DFT results

crystal  symmetry  case  theory  result  experiment
ZnSe  -  -1% (001) biaxial strain  PBEsol  average volume per atom 22.2 A^3/atom  unstrained ZnSe (F-43m): volume 22.55 Å³/atom (diffraction)
α-Zr  P63/mmc  -2.4% biaxial strain in the (0001) plane  ADP (force field)  energy relative to the unstrained structure 17.74 meV per atom; mean in-plane normal stress in the tension-positive convention -4.965 GPa  -
cubic perovskite LaAlO3  -  +1.6% (001) biaxial strain  PBE  calculated electronic band gap 3.27 eV  unstrained LaAlO3 (perovskite, R-3c): band gap 5.6 eV
Ni3Zn3Pb2  Pmm2  -  LDA  density of states within about 0.2 eV of the Fermi energy 0.572 states/eV per atom  -